Within r2SCAN+rVV10, tetragonal PO2Br (P41, #76) is found to have a calculated E_g^dir of 5.25 eV.
cubic TiTc2Si (Fm-3m, #225) was studied in r²SCAN, where its mass per unit volume equals 8.22 g/cc, its energy relative to competing phases equals 110 meV/atom, its cohesive energy per atom equals 6.06 eV/atom and its total density of states (TDOS) at E_F equals 0.95 per eV per atom.
Ba2Ag2FeO2Se2 (I4/mmm) was studied in PBEsol, where its ΔH_f equals -1.34 eV/atom.
Within r²SCAN, CsMn2AsS (I4mm) is found to have a largest atom-resolved magnetic moment of 3.96 μB, a magnetization of 0.00 T and an energy change from FM to the most stable non-FM ordering of -442 meV per magnetic atom.
triclinic C10H10O2S2 (P-1, #2) was studied in r2SCAN+D4, where its mass per unit volume equals 1.52 g/cc and its energy relative to competing phases equals 204 meV/atom.
Within rev-vdW-DF2, TlOCl (R-3m) is found to have a mass per unit volume of 7.33 g/cc and an energy relative to competing phases of 15 meV/atom.
Within r2SCAN+rVV10, monoclinic rubidium tetraiodozincate (Rb2ZnI4) (P21/m, #11) is found to have a ΔH_f of -1.30 eV/atom.
Within r2SCAN+rVV10, Ac4Te5S (P21/m) is found to have a ΔH_f of -2.00 eV/atom.
Within r2SCAN+U, K2Fe5O8 (P-3) is found to have a largest atom-resolved magnetic moment of 3.90 μB, a magnetization of 0.17 T, an absolute spin polarisation at the Fermi level of 41 % and an energy change from FM to the most stable non-FM ordering of -217 meV per magnetic atom.
Within r²SCAN, trigonal Hg2Pd3VS6 (P-3m1, #164) is found to have a V/N of 18.9 Å³/atom.
hexagonal V4GaC3 (P63/mmc, #194) was studied in r²SCAN, where its V/N equals 10.3 Å³/atom.
Within r2SCAN+rVV10, PoSeS (P3m1) is found to have a total magnetic moment per atom of 0.00 Bohr magnetons per atom.
Experimentally, RbTmO2 (R-3m) has a volume of 16.57 Å³/atom (diffraction). rhombohedral RbTmO2 (R-3m, #166) was studied in PBE, where its V/N equals 16.8 Å³/atom.
rhombohedral NaLa2TaO6 (R-3, #148) was studied in r2SCANh, where its V/N equals 13.7 Å³/atom.
cubic BaCaAuBi (F-43m, #216) (no spin) was studied in r2SCAN+rVV10, where its V/N equals 31.3 Å³/atom.
Within HSE06, Tl3VO4 (R3m) is found to have a calculated E_g of 3.47 eV.
Measurements on RbCuZnS2 (tetragonal) find a density of 4.34 g/cm³ (calculated from X-ray cell). tetragonal RbCuZnS2 (I-4m2, #119) was studied in r2SCAN+rVV10, where its mass per unit volume equals 4.51 g/cc, its energy relative to competing phases equals 11 meV/atom and its cohesive energy per atom equals 3.48 eV/atom.
Pd2ZrSn (Fm-3m) was studied in PBE, where its mass per unit volume equals 9.61 g/cc, its energy relative to competing phases equals 29 meV/atom, its cohesive energy per atom equals 4.92 eV/atom and its total density of states (TDOS) at E_F equals 0.44 per eV per atom.
orthorhombic indium arsenate (InAsO4) (Cmcm, #63) was studied in r2SCANh, where its calculated E_g^dir equals 3.52 eV, its mass per unit volume equals 5.40 g/cc and its energy relative to competing phases equals -84 meV/atom.
Within DD-r2SCANH with spin-orbit coupling, orthorhombic Th2AsON (Cmme, #67) is found to have an offset of the lowest direct gap above the band gap computed with DD-r²SCANH of 0.00 eV.
ScAuGe (F-43m) was studied in HSE06, where its calculated E_g^dir equals 1.26 eV.
Within r2SCAN+rVV10, tetragonal MgInSe2 (I-4, #82) is found to have a calculated E_g of 0.24 eV.
tetragonal BeCN2 (I-4m2, #119) was studied in HSE06+D3, where its calculated E_g^dir equals 5.52 eV and its mass per unit volume equals 2.20 g/cc.
Within derived from G₀W₀@HSE06, orthorhombic K2PH2 (Imm2, #44) (start: HSE06) is found to have a G0W0 correction to the HSE06 band gap of 1.12 eV.
NpSI (Pmmn) was studied in r2SCAN+rVV10, where its total magnetic moment per atom equals 0.00 Bohr magnetons per atom.
NaRu2O4 (Pnma) was studied in r²SCAN, where its mass per unit volume equals 6.46 g/cc, its energy relative to competing phases equals 6 meV/atom, its cohesive energy per atom equals 4.87 eV/atom and its total density of states (TDOS) at E_F equals 0.28 per eV per atom.
CaOs4Al8 (I4/mmm) was studied in r²SCAN, where its V/N equals 15.8 Å³/atom.
Tm3Mg4Ag2 (P-62m) was studied in PBE, where its bulk modulus equals 53 GPa.
Within the RPA on formation and cohesion (on PBEsol's orbitals), monoclinic Ca2PF (P21/c, #14) is found to have a RPA atomization energy per atom of 4.05 eV/atom and a ΔE_f^RPA of -2.31 eV/atom.
Within r²SCAN, cubic V4C3 (Pm-3m, #221) is found to have a largest atom-resolved magnetic moment of 0.42 μB, a magnetization of 0.10 T, an absolute spin polarisation at the Fermi level of 10 % and an energy change from FM to the most stable non-FM ordering of -5 meV per magnetic atom.
orthorhombic Sr5Sn2P6 (Pbam, #55) (start: r²SCAN) was studied in GW (G₀W₀@r2SCAN), where its calculated E_g equals 1.24 eV.
triclinic Li2CrO3 (P-1, #2) was studied in r2SCAN+U (remark: the magnetic order is undecided), where its total magnetic moment per atom equals 0.11 Bohr magnetons per atom.